SCAN run on ScNbRuIn (P4mm) finished: density of states within about 0.2 eV of the Fermi level = 0.693 states/eV per atom, mean Fermi velocity = 2.703 10⁵ m/s
SevenNet-l3i5 (machine-learned potential) run on rosiaite (lead metaantimonate), +0.75% uniaxial strain along [1-100] finished: volume = 15 Å³ per atom [experiment: unstrained PbSb2O6 (P-31m): volume 14.54 Å³/atom (diffraction)]
r²SCAN run on CrAsS₄ (C2/m), started as C2/m (form 2) finished: density of states within about 0.2 eV of the Fermi level = 0.321 states/eV per atom, spin polarisation near the Fermi level = 44.84 %, largest spin moment on one atom = 2.634 μB
PBEsol run on Ni3CoSn3 (Cm) finished: mean distance from the Co site to its 9 nearest neighbours = 2.644 Å
SevenNet-0 (machine-learned potential) run on SnP₂ (Pa3̄) finished: volume = 22 Å³ per atom
r²SCAN run on TaRhCoZn (F4̄3m), +3.6% biaxial strain in the (110) plane finished: net magnetic moment = 0.3 μB per atom
GLLB-SC run on AlH₂Br (C2/m) finished: calculated band gap = 7.8 eV
LAK run on SnPb₅S₃TeSe₂ (Cm) (remark: doubtful: it includes the strain energy of another functional's geometry) finished: formation energy = -0.6 eV per atom